Calculated properties

Formula	Symmetry	Case	Method	Remark	Result	measured
tetragonal Ag2GaSnSe4	I-4, tetragonal	lithium substituting for silver (site 1 of 2), sublattice concentration 1/10	r2SCAN	-	DOS near EF (about ±0.4 eV) 0.277 states/eV per atom	-
TiPdAu6	C2/m	Cd substituting for Pd, 1 in 4	BEEF-vdW	doubtful: it includes the strain energy of another functional's geometry	substitution energy -0.15 eV	-
orthorhombic ZrSSe	Pmn21, orthorhombic	-	HSE06+D3(BJ)	-	calculated width of the largest electronic gap close to EF 1.410 eV; calculated energy of the lowest unoccupied state relative to the highest occupied state 1.410 eV	ZrSSe (alloy, P-3m1): band gap 1.32 eV (optical absorption)
monoclinic BaS6	C2/c, monoclinic	-	HSE06	-	V/N 30.0 Å³ per atom	-